MgGaPd2 (Fm-3m) | DFT (PBEsol) (remark: without LO-TO splitting) | top optical phonon: 287 cm⁻¹
CoAsS (Pmn2_1) | CHGNet 0.3.0 (machine-learned potential) (remark: without LO-TO splitting) | top optical phonon: 254 cm⁻¹
Sr2Ca2Mg2P2BiSb (Cm) | DFT (PBEsol) (remark: without LO-TO splitting) | top optical phonon: 308 cm⁻¹
ordered IrGa0.5Al0.5 (P4/mmm) | MACE-MPA-0 (machine-learned potential) (remark: without LO-TO splitting) | top optical phonon: 337 cm⁻¹
CrAu3 (Pm-3m), on the lattice of CrIr3 | DFT (PBEsol) (remark: without LO-TO splitting) | top optical phonon: 291 cm⁻¹
Cs2PdH4 (P42/mnm), +3.6% uniaxial strain along [001], other dimensions held | r2SCAN meta-GGA (remark: without LO-TO splitting) | top optical phonon: 1859 cm⁻¹
AgMg2InO4 (I-42m) | SevenNet-0+D3(BJ) (machine-learned potential) (remark: without LO-TO splitting) | top optical phonon: 545 cm⁻¹
ordered CsSbS0.5TeSe0.5 (P1), on the lattice of Rb2Sb2STe2Se | DFT (PBEsol) (remark: without LO-TO splitting) | top optical phonon: 339 cm⁻¹
ordered K0.5Li0.5SnBr3 (R3) | PET-OMat-S (machine-learned potential) (remark: without LO-TO splitting) | top optical phonon: 180 cm⁻¹
K3HCl2 (P-3m1) | DFT (PBEsol) (remark: without LO-TO splitting) | top optical phonon: 612 cm⁻¹
3R-MoSe2, -0.8% uniaxial strain along [0001] | rev-vdW-DF2 (remark: without LO-TO splitting) | top optical phonon: 341 cm⁻¹ [experiment: MoSe2 (2H, P63/mmc): highest zone-centre phonon 353 cm⁻¹ (few layers, film, 2 layers, 300 K, confocal Raman)]
Mg2In (I4/mmm) | rev-vdW-DF2 (remark: without LO-TO splitting) | top optical phonon: 210 cm⁻¹
InGa2B2As5 (R3m) | PET-OMat-S (machine-learned potential) (remark: without LO-TO splitting) | top optical phonon: 612 cm⁻¹
TiNi2Ge (P6_3/mmc) | DFT (PBEsol) (remark: without LO-TO splitting) | top optical phonon: 285 cm⁻¹
Ti2HfC (P6_3/mmc) | DFT (PBEsol) (remark: without LO-TO splitting) | top optical phonon: 629 cm⁻¹
Rb2HgO2 (I4/mmm), -1% biaxial strain in the (110) plane | DFT (PBEsol) (remark: without LO-TO splitting) | top optical phonon: 622 cm⁻¹
Ca3Zn5S7Se (P3m1) | PET-MAD-S 1.6 (machine-learned potential) (remark: without LO-TO splitting) | top optical phonon: 381 cm⁻¹
Ba2O (P4/nmm) | DFT (PBEsol) (remark: without LO-TO splitting) | top optical phonon: 338 cm⁻¹
La2YScO6 (P-6m2) | r2SCAN+D3(BJ)-ATM (remark: without LO-TO splitting) | top optical phonon: 651 cm⁻¹
defect chalcopyrite CoGa2S4 | DFT (PBEsol) (remark: without LO-TO splitting) | top optical phonon: 358 cm⁻¹
MgCd3Se2Te2 (Cmm2) | DFT (PBEsol) (remark: without LO-TO splitting) | top optical phonon: 271 cm⁻¹
MgPb3Sn2Se6 (P3m1), +3.6% shear strain between [11-20] and [1-100] | r2SCAN meta-GGA (remark: without LO-TO splitting) | top optical phonon: 242 cm⁻¹
GaIn2As2Sb (P3m1) | r2SCAN meta-GGA (remark: without LO-TO splitting) | top optical phonon: 218 cm⁻¹
ordered InGa0.5Al0.5O3 (P-6m2), at 5 GPa | DFT (PBEsol) (remark: without LO-TO splitting) | top optical phonon: 746 cm⁻¹